{"formula": "InGeTe₃", "sg": "R3̄", "xc": "rVV10", "VRH shear modulus G [GPa]": 12.71, "E_VRH [GPa]": 33.01, "second-order elastic constant C11 [GPa]": 63.55, "second-order elastic constant C12 [GPa]": 24.42, "second-order elastic constant C13 [GPa]": 13.83, "second-order elastic constant C33 [GPa]": 32.42}
{"formula": "β-GaSe", "case": "Se-site Ni, sublattice concentration 1/16", "xc": "r²SCAN", "remark": "doubtful: it includes the strain energy of another functional's geometry", "substitution energy [eV]": 3.34}
{"formula": "CGeSi₃", "sg": "Imm2", "xc": "r²SCAN", "density of states N(E) averaged over approximately EF ± 0.4 eV [states/eV per atom]": 0.055}
{"formula": "SrAs(100) surface", "sg": "Immm", "case": "d_slab = 9.1 Å", "xc": "HSE", "calculated VBM–CBM gap [eV]": 0.65}
{"formula": "6R-TaS₂", "sg": "R3m", "xc": "r²SCAN", "density of states N(E) averaged over approximately EF ± 0.4 eV [states/eV per atom]": 0.510}
{"formula": "Co₃Si(010) surface", "sg": "Cmcm", "case": "d_slab = 11.0 Å", "xc": "BLYP", "remark": "doubtful: it includes the strain energy of another functional's geometry", "surface energy per unit area [J m-2]": 1.90}
{"formula": "Hf₂TaSe₆", "case": "neutral vacant Se site (next to 3 Hf) in a sheet, supercell of 27 atoms", "xc": "r²SCAN", "remark": "doubtful", "electron work function [eV]": 4.98}
{"formula": "NaHgPS4", "sg": "I-4", "xc": "HISS", "calculated minimum vertical band gap [eV]": 4.319, "hole effective mass (harmonic mean over directions) [m_e]": 1.481}
{"formula": "Ge4SSe3", "sg": "Pc", "case": "neutral Ge vacancy (site 2 of 4), 32-atom cell", "expt.": "GeS0.25Se0.75 (alloy, Pnma): band gap 1.27 eV (nanostructure, diffuse reflectance)", "xc": "optB86b-vdW", "calculated widest gap in the density of states around EF [eV]": 0.717, "calculated energy gap between occupied and unoccupied states [eV]": 0.232}
{"formula": "BaAl₂Te₄", "sg": "P4/nbm", "expt.": "volume 34.77 Å³/atom (diffraction)", "xc": "HSE", "V/N [Å³/atom]": 35.7}
{"formula": "Tl₄InBr₅(100) surface", "sg": "I4/m", "case": "d_slab = 5.2 Å", "xc": "HSE", "mean NN distance [angstrom]": 3.146, "slab thickness between the outermost nuclei [angstrom]": 4.342, "shortest nearest-neighbor distance [angstrom]": 3.093}
{"formula": "W3RuIr2", "sg": "P4/mmm", "case": "(101) surface, 5.4 Å film", "xc": "HSE", "calculated VBM–CBM gap [eV]": 0.00}
{"formula": "Ta₃WC₃", "sg": "R3m", "case": "neutral W self-interstitial, supercell of 28 atoms", "xc": "GGA-PBEsol", "density of states N(E) averaged over approximately EF ± 0.4 eV [states/eV per atom]": 0.388}
{"formula": "thortveitite-type Mn₂As₂O₇(110) surface", "case": "d_slab = 5.2 Å", "xc": "PBEsol+DMFT", "remark": "not the ground state", "calculated VBM–CBM gap [eV]": 4.00}
{"formula": "Sc₄Pd₂NiZn(112̄0) surface", "sg": "R3̄m", "case": "d_slab = 11.5 Å", "xc": "HSE03", "remark": "doubtful: it includes the strain energy of another functional's geometry", "surface energy per unit area [J m-2]": 1.25}
{"formula": "Sr₄As₂Te", "sg": "I4₁/amd", "xc": "LC-ωPBE", "calculated widest gap in the density of states around EF [eV]": 6.120, "calculated energy gap between occupied and unoccupied states [eV]": 6.120}